Simulation summary

orthorhombic ThNiGe₂ (Cmcm, No. 63) was studied in DFT (r2SCAN), where its K0 equals 127 GPa. Within a search for surface states (r²SCAN), cubic ordered In₀.₈₇₅Al₀.₁₂₅As (F-43m, No. 216) is found to have a calculated extension of empty surface states into the gap from the conduction band edge of 0.00 eV, a calculated extension of filled surface states into the gap from the valence band edge of 0.00 eV and a calculated part of the energy gap Eg taken up by surface states of 0.00 eV. cubic Pr₇ZrNi₈Bi₈ (F-43m, No. 216) was studied in hybrid DFT (HSE06) (remark: 4f levels left out), where its calculated VBM–CBM gap equals 0.00 eV. Within DFT (r2SCAN), OII-HfO₂ is found to have a high-frequency dielectric constant ε∞ (r2SCAN) of 5.32. Experiment gives HfO2 (phase not stated) an electronic permittivity of 4 (from refractive index squared). Within a hybrid's calculation of manganese's light (HSE06 ΔSCF on r²SCAN+U's structure, scaled to measurement), tetragonal CaBi₂S₂F₄ (I4/mmm, No. 139) is found to have an emission energy Eem of Mn²⁺ of 2.375 eV. A (102) slab of α-P₄S₃ was studied in r²SCAN+rVV10, where its surface energy γ equals 0.14 J/m². Within DFT (r2SCAN), a (10-1) slab of monoclinic Rb₂Bi₄Se₇ (P2₁/m, No. 11) is found to have a surface energy γ of 0.27 J/m². tetragonal ZnBeO₂ (I-42d, No. 122) was studied in a fit to the RPA's screening (on r²SCAN's bands), where its screening parameter equals 1.49 Å⁻¹. Within band alignment (HSE06, as a correction to r²SCAN), the (10-10) surface of Bi2Si3O9 (P63/m) (against: GaN) is found to have a HSE06 conduction band offset relative to GaN of 0.00 eV, an Ev(GaN) − Ev at the HSE06 level of 2.07 eV and a minimum band offset relative to GaN (HSE06) of 0.00 eV. Within r²SCAN+rVV10, a (001) slab of monoclinic Cu₂HgGeTe₃Se (Cm, No. 8) is found to have a surface energy γ of 0.45 J/m². hexagonal Lu₂In (P6₃/mmc, No. 194) was studied in r²SCAN+rVV10, where its crystallographic density Dx equals 10.07 g/cc, its energy above the lowest-energy combination of other phases equals -13 meV per atom, its cohesive energy (E_coh) equals 4.37 eV atom⁻¹ and its DOS at EF equals 0.93 per eV per atom. A (211) slab of cubic ThAg₂Cd (Fm-3m, No. 225) was studied in DFT (r2SCAN), where its WF equals 3.52 eV. Within DFT (r2SCAN), Pt15TcSe16 (Fmmm) is found to have a crystallographic density Dx of 10.22 g/cc, an energy above the lowest-energy combination of other phases of 85 meV per atom and a cohesive energy (E_coh) of 4.45 eV atom⁻¹. The (210) surface of Sc3ReO (Pm-3m) was studied in DFT (r2SCAN), where its surface energy γ equals 1.57 J/m². Within r²SCAN+D3, a (010) slab of orthorhombic CsSmCdTe₃ (Cmcm, No. 63) (remark: 4f levels left out) is found to have a semilocal ionization energy of 2.93 eV and an electron affinity at the semilocal level of 1.10 eV. A (101) slab of monoclinic Zn₁₆Si₁₆Sb₃₁P (C2, No. 5) was studied in DFT (r2SCAN) (remark: may be polar), where its surface energy γ equals 0.65 J/m². The (01-18) surface of Mg2Pt3Sn2 (R3m) was studied in DFT (r2SCAN), where its surface energy γ equals 0.93 J/m². orthorhombic LaFeO3 (Pnma) was studied in hybrid DFT (HSE06), where its maximum local moment m_max equals 3.97 μB, its magnetization equals 0.00 T and its energy of the lowest non-ferromagnetic order relative to the ferromagnetic state equals -214 meV per magnetic atom. In the lab, it shows an ordered moment of 4 μB (for Fe, 290 K, neutron powder diffraction) and a saturation magnetisation of 0.00829 T (orthoferrite (perovskite), 298 K, weak net moment of canted antiferromagnet). Within DFT (r2SCAN), hexagonal Rh₂Bi₃ (P6₃/mmc, No. 194) is found to have a volume per atom of 23.4 Å³ per atom. Within DFT (r2SCAN), a (111) slab of monoclinic Zr₂CoAs (P2₁/m, No. 11) is found to have a surface energy γ of 1.53 J/m². A (221) slab of B2 TiCo (Pm-3m, No. 221) was studied in DFT (r2SCAN), where its surface energy γ equals 2.63 J/m². A (112) slab of tetragonal Sc₂Ni₃P₄ (P-4m2, No. 115) (without spin polarization) was studied in DFT (r2SCAN), where its surface energy γ equals 1.40 J/m². FeSi-type RuGe was studied in DFT (r2SCAN), where its high-frequency dielectric constant ε∞ (r2SCAN) equals 42.18. Within DFT (r2SCAN), monoclinic NaV₄O₈ (Cm, No. 8) is found to have a maximum local moment m_max of 1.19 μB, a magnetization of 0.41 T and an energy of the lowest non-ferromagnetic order relative to the ferromagnetic state of 6 meV per magnetic atom. Within DFT (r2SCAN), a (021) slab of monoclinic InAlTe₃ (Cc, No. 9) is found to have a surface energy γ of 0.37 J/m². monoclinic CuMgInTe₃ (Cm, No. 8) was studied in DFT (r2SCAN), where its K0 equals 44 GPa. Within DFT (r2SCAN), cubic Zr₃AlC₄ (Pm-3m, No. 221) is found to have a volume per atom of 12.5 Å³ per atom. triclinic Ni₅Ir₆ (P-1, No. 2) was studied in DFT (r2SCAN), where its crystallographic density Dx equals 17.23 g/cc, its energy above the lowest-energy combination of other phases equals 26 meV per atom, its cohesive energy (E_coh) equals 5.99 eV atom⁻¹ and its DOS at EF equals 1.04 per eV per atom. Within DFT (r2SCAN), a (101) slab of orthorhombic Zr₂Ta₃Ge₄ (Pnma, No. 62) is found to have a surface energy γ of 1.79 J/m². Within DFT (r2SCAN), a (131) slab of monoclinic Sc₃Hf₃N₅ (Cm, No. 8) is found to have a surface energy γ of 1.59 J/m². Within r²SCAN+rVV10, trigonal CsRb₂Sb₂Cl₉ (P-3m1, No. 164) is found to have an A({0001})/A_total from the Wulff construction of 26.8 %. Within r²SCAN+U, triclinic Nd₈AlCr₇O₂₄ (P-1, No. 2) is found to have a volume per atom of 11.4 Å³ per atom.